Simulation summary

Experiment gives As2Te3 (C2/m) a cohesive energy of 2.64 eV per atom (heats of formation). r2SCAN+rVV10 gives alpha-diarsenic tritelluride (No. 12) a cohesive energy of 2.73 eV/atom.
Experimentally, KEuGeS4 (P21) has a band gap of 1.71 eV. r2SCAN+D3 gives KEuGeS4 (P21) a computed energy band gap of 0.0 eV.